At the DFT-PBEsol level, Zr3Zn2In (space group P4/mmm) shows a lowest optical-branch frequency at the BZ center (negative for an imaginary mode) of 77.00 cm-1. According to DFT-HSE06, Rb2Sb2STe3 (space group P1) has a calculated bandgap of 1.81 eV. At the DFT-HSE06 level, PbVAsO6 (space group P312) shows an E_form of -1.66 eV per atom. At the DFT-PBEsol level, Al2B2N2SbAs (space group Cm) shows a Debye temperature from elastic constants of 589.4 K. At the r2SCAN+D3(BJ) level, Na2UO4 (sodium monouranate) (space group I4/mmm) shows a cell volume per atom of 15.5 Å³/atom. In experiments on Na2UO4 (Pccn), the volume is 14.49 Å³/atom (diffraction). At the MACE-MPA-0 (machine-learned potential) level, Hf2CoZnGe2 (space group P3m1) shows a bulk modulus K of 140 GPa. At the PET-OMat-S (machine-learned potential) level, HfS2 (hafnium disulfide) (space group Fd-3m) shows a cell volume per atom of 23.2 Å³/atom. According to DFT-PBEsol, Bi3Sb2Se (space group P-3m1) has a calculated bandgap of 0.00 eV.